Calculated properties

With r2SCAN meta-GGA, we obtain for rock salt TaC (-0.8% biaxial strain in the (110) plane) a DOS within ~0.2 eV of EF of 0.297 states/eV per atom, an average Fermi velocity of 10.01 10⁵ m/s, a Drude plasma energy ħω_p averaged over directions of 8.507 eV, a product of resistivity and electron mean free path, averaged over directions of 6.950 10⁻¹⁶ Ω m², a ΔE vs. the undeformed cell of 2.864 meV/atom and an avg. in-plane stress (+ = tension) of -5.442 GPa. When unstrained TaC (Fm-3m) is measured, the plasma energy is 7.9 eV (fit to optical phase data).
Calculations on brannerite-type MnV2O6 (C2/m) with r2SCAN+rVV10 yield a magnetic moment of 0.56 μB per atom.
Calculations on orthorhombic AgAuSn8 (No. 21) (-1% biaxial strain in the (100) plane) with r2SCAN+SOC (remark: doubtful) yield a ΔE vs. the undeformed cell of 1.552 meV/atom.
With PBEsol+U, we obtain for hexagonal ScSi2 (No. 191) (on the lattice of YSi2) (remark: without LO-TO splitting) a highest Γ-point phonon frequency of 411 cm-1.
Calculations on Ra2YBiO6 (C2/m) with r2SCAN meta-GGA (remark: doubtful) yield a min. optical phonon freq. at Γ (imag. as negative) of 56.03 cm-1, an average ε∞ of 4.421 and a n_avg (long-wavelength limit, mean over directions) of 2.103.
Calculations on ScZrCoZn (P4mm) with r2SCAN meta-GGA yield a volume of 17.3 Å^3/atom.
With HSE06 hybrid DFT, we obtain for monoclinic CaAs2 (No. 11) a heat of formation of -0.81 eV/atom.
Calculations on cubic Ag3Cd (No. 221) with PBEsol+SOC yield a min. optical phonon freq. at Γ (imag. as negative) of 107.5 cm-1.
With MACE-MPA-0 (machine-learned potential), we obtain for orthorhombic SrCaSn2O6 (No. 38) a bulk modulus B0 of 121 GPa.
With HSE06+D3, we obtain for triclinic NBrCl (No. 2) (+1.6% biaxial strain in the (100) plane) a computed lowest direct band-gap energy E_dir of 3.263 eV.
With r2SCAN meta-GGA, we obtain for tetragonal Na2NiBr5 (No. 107) (remark: doubtful: it relaxed to a cell whose proportions differ from the given one's by over 8%) a conduction-band effective mass of 1.35 m_0.
With SevenNet-l3i5+D3(BJ) (machine-learned potential), we obtain for rhombohedral Ga2SeS (No. 160) (+0.5% uniaxial strain along [1-100]) (remark: without LO-TO splitting) a highest Γ-point phonon frequency of 313 cm-1. Experiment gives unstrained GaSe0.5S0.5 (alloy, layered hexagonal, P63/mmc) a highest zone-centre phonon of 340 cm⁻¹ (Raman spectroscopy).